Task: estimate the vdW-DF-cx result for Au(Mn) in Cu3Au-type MnPt3 (on 1 of 8 sublattice sites).
Answer: density of states within about 0.4 eV of the Fermi energy 0.884 states/eV per atom, DOS spin polarization near EF 23.90 %, net spin magnetic moment per cell 29.1 μ_B and largest single-site spin moment (m_max) 3.893 μ_B

Q: What does LDA give for Ag(Ni) (next to 2 Al, 6 Ni and 6 Si) in CoNi4Al2Si3 (space group No. 38) (dopant: Ag, 25%)?
A: The density of states within about 0.4 eV of the Fermi energy is 0.458 states/eV per atom.

Task: estimate the PBE result for YCo4Si (space group No. 187).
Answer: density of states within about 0.4 eV of the Fermi energy 1.153 states/eV per atom, DOS spin polarization near EF -55.51 % and largest single-site spin moment (m_max) 1.490 μ_B
In the lab, YCo4Si (hexagonal CaCu5-type, P6/mmm) shows an ordered moment of 0.56 μB (for Co, 5 K, powder neutron diffraction).

Q: What does r2SCAN give for a neutral Ta-on-Hf antisite in HfTa2Si6 (space group C222) (36-atom cell)?
A: The density of states within about 0.4 eV of the Fermi energy is 0.247 states/eV per atom.

Task: estimate the PBEsol result for Li2AuGa (space group No. 216).
Answer: density of states within about 0.4 eV of the Fermi energy 0.304 states/eV per atom

Task: estimate the rev-vdW-DF2 result for Sn(Al) (next to 3 Al, 3 Cu, 3 Ni and 1 Pt) in PtNiCuAl3 (space group No. 160) (on 1 of 12 sublattice sites).
Answer: density of states within about 0.4 eV of the Fermi energy 0.497 states/eV per atom

Q: What does PBE+D3(BJ) give for Ta5NbO9Se3 (space group No. 157)?
A: The density of states within about 0.4 eV of the Fermi energy is 0.691 states/eV per atom.

Task: estimate the WC result for C(N) (next to 3 Ti and 3 W) in Ti2TaWN4 (space group No. 156) (on 1 of 16 sublattice sites).
Answer: density of states within about 0.4 eV of the Fermi energy 0.419 states/eV per atom

Q: What does PBE give for Tl (space group No. 194) (at a (0001) biaxial strain of -1%)?
A: The density of states within about 0.4 eV of the Fermi energy is 0.470 states/eV per atom.

Q: What does RPBE give for HfNbB4 (space group No. 71)?
A: The density of states within about 0.4 eV of the Fermi energy is 0.259 states/eV per atom and the energy relative to the composition-weighted average of HfB2 and NbB2 in their P6/mmm forms is -6.666 meV/atom.

Task: estimate the PBE result for Ge(Si) (q = 0) in Ge2SiC (space group No. 115) (supercell of 32 atoms).
Answer: density of states within about 0.4 eV of the Fermi energy 0.065 states/eV per atom

Task: estimate the LDA result for As(S) (next to 1 Cu) in SrCuOS (space group No. 6) (on 1 of 8 sublattice sites).
Answer: density of states within about 0.4 eV of the Fermi energy 0.249 states/eV per atom

Q: What does r2SCAN give for Si substituting for As (site 1 of 2) in Al4NAs2Sb (space group Pmm2) (1 in 8)?
A: The density of states within about 0.4 eV of the Fermi energy is 0.105 states/eV per atom.

Task: estimate the PBEsol result for BaSr2Hg3 (space group No. 164).
Answer: density of states within about 0.4 eV of the Fermi energy 0.673 states/eV per atom, directionally averaged bare plasma frequency 4.257 eV, ab-plane unscreened plasma frequency 4.210 eV, c-axis unscreened plasma energy 4.350 eV, (ρλ)_avg over directions 17.11 10⁻¹⁶ Ω m² and product of resistivity and electron mean free path in the ab plane 17.61 10⁻¹⁶ Ω m²

Q: What does rev-vdW-DF2 give for Cl(Se) (next to 3 Sc) in ScNbS2Se2 (space group No. 156) (dopant: Cl, 25%) (remark: doubtful)?
A: The density of states within about 0.4 eV of the Fermi energy is 0.534 states/eV per atom.

Task: estimate the rev-vdW-DF2 result for BeFeCo2 (space group No. 225) (remark: doubtful).
Answer: density of states within about 0.4 eV of the Fermi energy 0.578 states/eV per atom and DOS spin polarization near EF 10.53 %

Q: What does optB86b-vdW give for IrPtO4 (space group Cmmm)?
A: The density of states within about 0.4 eV of the Fermi energy is 0.572 states/eV per atom and the largest single-site spin moment (m_max) is 0.000 μ_B.

Q: What does PBE give for PtPdSi2 (space group No. 31)?
A: The density of states within about 0.4 eV of the Fermi energy is 0.281 states/eV per atom.

Q: What does r2SCAN give for Ta substituting for Nb in WC-type NbN (space group P-6m2) (1 in 18)?
A: The density of states within about 0.4 eV of the Fermi energy is 0.119 states/eV per atom.

Q: What does PBEsol give for O(N) (next to 1 Hf, 1 Ti and 4 Zr) in HfZr2Ti2N5 (space group No. 8) (on 1 of 15 sublattice sites)?
A: The density of states within about 0.4 eV of the Fermi energy is 0.375 states/eV per atom.

Task: estimate the r2SCAN result for Zn(Si) (next to 2 Hf, 6 Si and 4 Ti) in HfTi3Si8 (space group No. 5) (on 1 of 24 sublattice sites).
Answer: density of states within about 0.4 eV of the Fermi energy 0.240 states/eV per atom

Task: estimate the PBEsol result for C(N) in Ca2N (space group No. 166) (dopant: C, 14.3%).
Answer: density of states within about 0.4 eV of the Fermi energy 0.363 states/eV per atom

Task: estimate the PBEsol result for C(N) (next to 2 Mo and 4 Nb) in NbMoN2 (space group No. 25) (dopant: C, 25%).
Answer: density of states within about 0.4 eV of the Fermi energy 0.250 states/eV per atom

Q: What does rev-vdW-DF2 give for TiSnS2Se2 (space group No. 10)?
A: The density of states within about 0.4 eV of the Fermi energy is 0.335 states/eV per atom.

Task: estimate the PBEsol result for O(N) (next to 6 V) in TaV2N3 (space group No. 187) (dopant: O, 16.7%).
Answer: density of states within about 0.4 eV of the Fermi energy 0.274 states/eV per atom

Task: estimate the r2SCAN result for P(C) in Zr2CS MAX phase (on 1 of 8 sublattice sites).
Answer: density of states within about 0.4 eV of the Fermi energy 0.257 states/eV per atom

Q: What does r2SCAN give for a neutral Ge interstitial in SnGe (space group P-3m1) (36-atom cell)?
A: The density of states within about 0.4 eV of the Fermi energy is 0.430 states/eV per atom.

Q: What does r2SCAN+rVV10 give for Cd(Zn) in B2 MnZn (on 1 of 16 sublattice sites)?
A: The density of states within about 0.4 eV of the Fermi energy is 0.393 states/eV per atom, the net spin magnetic moment per cell is 0.000 μ_B and the largest single-site spin moment (m_max) is 3.808 μ_B.

Task: estimate the PBE result for NiPd3Pt2Si3 (space group No. 38).
Answer: density of states within about 0.4 eV of the Fermi energy 0.221 states/eV per atom and energy relative to the composition-weighted average of Pd4Pt2Si3 and Ni4Pt2Si3 in their Amm2 forms -18.87 meV/atom

Q: What does PBE give for Mn3CuAs2 (space group P4mm)?
A: The density of states within about 0.4 eV of the Fermi energy is 0.613 states/eV per atom, the DOS spin polarization near EF is -26.66 % and the largest single-site spin moment (m_max) is 3.030 μ_B.

Task: estimate the PBE result for Pd3PtGeSi3 (space group No. 6).
Answer: density of states within about 0.4 eV of the Fermi energy 0.265 states/eV per atom

Task: estimate the PBEsol result for Li(Ni) in NiO (space group No. 225) (dopant: Li, 25%) (remark: not the ground state; doubtful).
Answer: density of states within about 0.4 eV of the Fermi energy 0.670 states/eV per atom, net spin magnetic moment per cell 0.000 μ_B and largest single-site spin moment (m_max) 0.000 μ_B